Calculated properties

- tetragonal Bi2OS2 (space group P4/nmm, no. 129): vdW-DF3-opt2 mean atomic volume 21.9 Å^3/atom
- monoclinic Zn16Si16CSb31 (space group C2, no. 5): HSEsol mean atomic volume 26.1 Å^3/atom
- brownmillerite-type Sr2In2O5: r2SCAN+rVV10 mean atomic volume 15.4 Å^3/atom; vs measured: volume 15.46 Å³/atom (diffraction)
- cubic ThGe3 (space group Pm-3m, no. 221): r²SCAN mean atomic volume 21.1 Å^3/atom
- orthorhombic Hf3TaN2 (space group Cmcm, no. 63): r²SCAN mean atomic volume 14.8 Å^3/atom
- tetragonal KOs2O6 (space group I4122, no. 98): r2SCAN+rVV10 mean atomic volume 14.1 Å^3/atom; vs measured: KOs2O6 (Fd-3m): volume 14.25 Å³/atom (diffraction)
- trigonal TaGeSi (space group P3212, no. 153): r²SCAN mean atomic volume 15.2 Å^3/atom
- tetragonal SrMg8Cd23Se32 (space group P-42m, no. 111): HSEsol mean atomic volume 27.8 Å^3/atom
- orthorhombic ScFeSi (space group Pnma, no. 62), spin-restricted: r²SCAN mean atomic volume 14.5 Å^3/atom
- tetragonal Ti4VC5 (space group I4/mmm, no. 139): r²SCAN mean atomic volume 9.9 Å^3/atom
- orthorhombic LiHgI3 (space group Cmc21, no. 36): HSE06+D3 mean atomic volume 32.7 Å^3/atom
- triclinic Sr7W16SbO48 (space group P1, no. 1): HSE06 mean atomic volume 13.9 Å^3/atom
- orthorhombic In4Sb2O9 (space group Pbam, no. 55): r²SCAN mean atomic volume 15.3 Å^3/atom
- cubic CdZn3Se4 (space group P-43m, no. 215): HSE06 mean atomic volume 24.5 Å^3/atom
- monoclinic Mg16TiGe7Si8N32 (space group Cm, no. 8): r2SCANh mean atomic volume 11.1 Å^3/atom
- monoclinic Ag32Zr8Se31S (space group Cm, no. 8): HSEsol mean atomic volume 25.2 Å^3/atom
- orthorhombic Mg3In2Ge3 (space group Pnma, no. 62): r²SCAN mean atomic volume 22.7 Å^3/atom
- monoclinic Ag2CdSiSe3S (space group Cm, no. 8): HSE06+D3 mean atomic volume 23.8 Å^3/atom
- rhombohedral CrTi3Se8 (space group R-3m, no. 166): r2SCAN+rVV10 mean atomic volume 22.2 Å^3/atom
- rhombohedral HgIn4As4Se (space group R3m, no. 160): r²SCAN mean atomic volume 28.7 Å^3/atom
- Y2Ga3Ge (space group Pmm2): r2SCAN+rVV10 mean atomic volume 20.3 Å^3/atom
- hexagonal Tb2MnIr3 (space group P63/mmc, no. 194): r²SCAN mean atomic volume 17.8 Å^3/atom
- beta-Mn2V2O7 (space group C2/m, no. 12): r2SCAN+U+rVV10 mean atomic volume 12.6 Å^3/atom; vs measured: volume 12.85 Å³/atom (diffraction)
- SbSiTe3 (space group R-3): r2SCAN+D4 mean atomic volume 32.8 Å^3/atom